Calculated properties

MoSi2-type Au2Al (001) surface (I4/mmm, no. 139), 13.1 Å film | PW91 | work function 4.54 eV
rhombohedral WS2, ultrathin sheet, 2 layers | r2SCAN+rVV10 (remark: doubtful) | ionization energy 5.41 eV; vs lab value: WS2 (R3m): ionisation energy 5.74 eV (film, 1 layer)
B1 LuS (001) surface, 5.3 Å film | SevenNet-l3i5 (machine-learned potential) | surface formation energy 0.52 J/m^2
TaNbN2 (P-6m2) | GGA-PBEsol | N(E) within ~0.4 eV of EF 0.191 states/eV per atom
GeBi2Te4 (R3m, no. 160) | r²SCAN | calculated electronic band gap 0.40 eV; vs lab value: GeBi2Te4 (R-3m): band gap 0.18 eV
Ga2Al3As5 (100) surface (Imm2, no. 44), 6.1 Å film | LDA | ionization energy 5.44 eV
Cr3Si (Pm-3n, no. 223), zinc substitutional on silicon, 25% Zn | r²SCAN | unit-cell parameter a 4.485 angstrom | average distance from the impurity site to the 12 nearest atoms 2.524 angstrom | relative variation of the volume per atom 0.837 %
wurtzite ZnS (10-10) surface (P63mc, no. 186), 6.6 Å film | GGA-PBEsol | ionization energy 5.97 eV; vs lab value: ZnS (phase not stated): ionisation energy 7.5 eV (photothreshold)